Calculated properties

Task: estimate the OFR2 result for TiCu2Ge (#123).
Answer: cell volume per atom 13.4 Å^3/atom

Q: What does r2SCAN meta-GGA give for AgTlTe (Cmcm)?
A: The cell volume per atom is 28.8 Å^3/atom.
As measured, AgTlTe (Pnma) has a volume of 27.63 Å³/atom (diffraction).

Task: estimate the optB88-vdW result for Ga2AlB2N5 (#44) (at a pressure of 6 GPa).
Answer: cell volume per atom 8.8 Å^3/atom

Task: estimate the r2SCAN meta-GGA result for SnGe3 (Cm).
Answer: cell volume per atom 25.9 Å^3/atom

Task: estimate the BEEF-vdW result for Hf2PTe2 (C2/m).
Answer: cell volume per atom 25.7 Å^3/atom

Task: estimate the DFT (PBEsol) result for AgCNTe (#8) (remark: doubtful: it relaxed to a cell whose proportions differ from the given one's by over 8%).
Answer: cell volume per atom 28.2 Å^3/atom

Task: estimate the r2SCAN meta-GGA result for ZnTiO3 (#36).
Answer: cell volume per atom 10.5 Å^3/atom

Task: estimate the DFT-LDA result for HP1-SiS2 (at a pressure of 2 GPa).
Answer: cell volume per atom 19.5 Å^3/atom
In the lab, SiS2 (I-42d) at ambient pressure shows a volume of 21.34 Å³/atom (diffraction).

Q: What does r²SCAN+SOC give for Pd4Au3Al (#139)?
A: The cell volume per atom is 15.6 Å^3/atom.

Task: estimate the HSE06+D3(BJ) result for ordered HfS1.75Te0.25 (#6).
Answer: cell volume per atom 22.3 Å^3/atom

Task: estimate the optB86b-vdW result for ordered HfTa0.5Nb0.5C2 (#10).
Answer: cell volume per atom 11.8 Å^3/atom

Task: estimate the r²SCAN+D3(BJ) result for BaMgBiF (#129).
Answer: cell volume per atom 26.4 Å^3/atom

Q: What does HSE06 hybrid DFT give for ZrIn3 (#139) ((001)-plane biaxial strain: -1.2%)?
A: The cell volume per atom is 21.9 Å^3/atom.

Q: What does DFT-LDA give for Pb2ZnO2I2 (#12)?
A: The cell volume per atom is 22.6 Å^3/atom.

Task: estimate the Stillinger-Weber (force field) result for Hg2CdTe3 (#44).
Answer: cell volume per atom 33.8 Å^3/atom

Task: estimate the HSE06 hybrid DFT result for La2Ir2Ni (#71) ((001)-plane biaxial strain: +1.5%).
Answer: cell volume per atom 21.2 Å^3/atom

Q: What does SevenNet-l3i5 (machine-learned potential) give for In4NSb3 (#25)?
A: The cell volume per atom is 30.6 Å^3/atom.

Task: estimate the optB86b-vdW result for Fr2PdH6 (Fm-3m) (at 3 GPa).
Answer: cell volume per atom 17.6 Å^3/atom

Q: What does N12 give for MgHf2Au3 (#123) (at a pressure of 10 GPa)?
A: The cell volume per atom is 17.1 Å^3/atom.

Q: What does r²SCAN+D3(BJ) give for Ba2ZnCu (#123)?
A: The cell volume per atom is 31.6 Å^3/atom.

Q: What does MS1 give for KAlO2 (#122)?
A: The cell volume per atom is 14.7 Å^3/atom.
Measurements on KAlO2 (Pbca) find a volume of 14.35 Å³/atom (300 K, diffraction).

Q: What does HSE06 hybrid DFT give for ordered Sc0.25Ga0.5Al0.25N (#65) ((010)-plane biaxial strain: +3%)?
A: The cell volume per atom is 9.9 Å^3/atom.

Task: estimate the DFT (PBEsol) result for TiSi2C3 (#186) (+1% uniaxial deformation along [0001]).
Answer: cell volume per atom 11.2 Å^3/atom

Task: estimate the r2SCAN meta-GGA result for Sr2FeTaO6 (#225) (remark: not the ground state).
Answer: cell volume per atom 12.6 Å^3/atom
In experiments on Sr2FeTaO6 (P21/c), the volume is 12.57 Å³/atom (diffraction).